DFT results

Formula; Space group; Case; Theory; Remark; Result; measured
YMnFeGe2; I-4m2; -; PBEsol+DMFT; -; "maximum PM-phase persistent d-shell moment 2.961 Bohr magnetons; largest instantaneous d-shell moment m_inst 3.256 Bohr magnetons"; -
VGaF3; Pm-3m; -; AM05; -; mean atomic volume 14 A^3/atom; -
TiSiC2; P-4m2; -; PET-OMAD-S (machine-learned potential); -; "lowest ω_opt(Γ) (< 0 if imaginary) 250.6 cm⁻¹; mean κ_lat (T = 300 K) 87.31 W m⁻¹ K⁻¹; κ_L perpendicular to c at 300 K 102.8 W m⁻¹ K⁻¹; lattice thermal conductivity κ_L along c at 300 K 56.33 W m⁻¹ K⁻¹; orientation-averaged phonon thermal conductivity at 300 K for isotopically pure material 95.28 W m⁻¹ K⁻¹"; -
SrAg2Zn; R3m; -; DFT-r2SCAN; -; "density of states within about 0.2 eV of the Fermi energy 0.414 states/eV per atom; mean Fermi velocity ⟨v_F⟩ 7.907 10⁵ m/s; isotropically averaged Drude plasma energy 5.756 eV; unscreened plasma energy in the basal plane 6.588 eV; ω_p ∥ c 3.548 eV; (ρλ)_avg over directions 13.61 10⁻¹⁶ Ω m²"; -
Zr3SSe5; P3m1; (0001) plane strained biaxially by -1%; GFN1-xTB (tight binding); doubtful: it relaxed to a cell whose proportions differ from the given one's by over 8%; "E_strained − E_unstrained 1.508 meV per atom; average in-plane stress (tensile positive) -1.027 GPa"; -
Ga2AlN2P; P3m1; (11-20) plane strained biaxially by -2%; HSEsol; -; theoretical electronic band gap 0.0 eV; -
Ba2Mg2P2O; I4/mmm; -; DFT-PBEsol; -; "Voigt–Reuss–Hill shear modulus 33.67 GPa; VRH-averaged elastic modulus E 81.30 GPa; C11 108.3 GPa; C12 43.44 GPa; C13 17.82 GPa"; -
Sc2InGaN4; P4mm; -; DFT-PBEsol; -; theoretical electronic band gap 0.3 eV; -
Zr4NiPd; P4/mmm; -; rev-vdW-DF2; -; density of states within about 0.2 eV of the Fermi energy 0.850 states/eV per atom; -
Cs4Na2Li2TeSe3; Fmm2; -; DFT-r2SCAN; -; "density 3.961 g/cm3; avg. NN distance r_NN 3.135 Å; lattice parameter a 9.887 Å; unit-cell parameter b 9.970 Å; lattice parameter c 16.26 Å; average distance d_avg from Te to the 4 nearest atoms 3.001 Å"; -
Cs2KAt3; P-3m1; -; DFT-PBEsol; -; bulk modulus B_0 10 GPa; -
MgZn4S4Te; R3m; -; DFT-r2SCAN; -; mean atomic volume 22 A^3/atom; -
Mg2Zn2S3Te; Amm2; at a pressure of 1 GPa; DFT-r2SCAN; -; mean atomic volume 23 A^3/atom; -
CaAgZn2; R-3m; -; DFT-r2SCAN; -; mean atomic volume 21 A^3/atom; -
Ca4ZnSe5; I-4m2; -; PBEsol+U; -; mean atomic volume 32 A^3/atom; -
Hf2N; P-3m1; -; WC; -; "density of states within about 0.2 eV of the Fermi energy 0.812 states/eV per atom; mean Fermi velocity ⟨v_F⟩ 3.057 10⁵ m/s"; -
NbWSe3Te; P3m1; -; r2SCAN+D3(BJ); -; mean atomic volume 22 A^3/atom; -
zincblende cobalt mononitride; -; at a pressure of 9 GPa; PBEsol+DMFT; -; "maximum PM-phase persistent d-shell moment 0.252 Bohr magnetons; largest instantaneous d-shell moment m_inst 1.613 Bohr magnetons; quasiparticle mass renormalization 1.413"; -
V2MoTe6; C2/m; -; vdW-DF-C09; -; theoretical electronic band gap 0.0 eV; -
NbRu3RhAl3; Amm2; -; optB88-vdW; -; density of states within about 0.2 eV of the Fermi energy 0.312 states/eV per atom; -
SrVO2; C2/m; -; DFT-HSE06; -; mean atomic volume 13 A^3/atom; -
calcium trisulfide; Aea2; lattice parameters set to SrS3 values; DD-RSH-CAM; -; theoretical electronic band gap 2.7 eV; -
CaAg2SiSe2S2; C2; -; MACE-MPA-0 (machine-learned potential); -; "speed of sound (shear waves, polycrystal) 1.399 km/s; Debye temperature from elastic constants 165.7 K"; -
Ca2LaLu; P4mm; -; DFT-PBEsol; -; bulk modulus B_0 25 GPa; -
BaMgPd2Zn2; P-3m1; (11-20) plane strained biaxially by -0.5%; r2SCAN+SOC; -; mean atomic volume 21 A^3/atom; -
SrMgTi2SnO8; Cm; -; DFT-HSE06; -; theoretical smallest direct gap 4.804 eV; -
orthorhombic copper germanium selenide; -; (001) plane strained biaxially by -1%; BEEF-vdW; -; "density of states within about 0.2 eV of the Fermi energy 0.171 states/eV per atom; E_strained − E_unstrained 0.973 meV per atom; average in-plane stress (tensile positive) -0.651 GPa"; -
LuRu2Ga2B; P4/mmm; -; WC; -; density of states within about 0.2 eV of the Fermi energy 0.305 states/eV per atom; -
Ca3MnCuO5; Imm2; -; MACE-MPA-0 (machine-learned potential); -; "frequency of the highest optical mode at Γ in the computed cell 581.7 cm⁻¹; formation energy referenced to the Immm phases of Ca3Cu2O5 and Ca3Mn2O5 -14.98 meV per atom"; -
CaZn2Ga2; Fmmm; -; DFT-PBEsol; -; mean atomic volume 18 A^3/atom; -
InSbSe3; Cmc21; -; Hartree-Fock; -; theoretical electronic band gap 5.5 eV; InSbSe3 (Pnma): band gap = 0.92 eV (optical measurement)
Zr3Au2In; P4/mmm; -; PET-OMat-S (machine-learned potential); -; bulk modulus B_0 112 GPa; -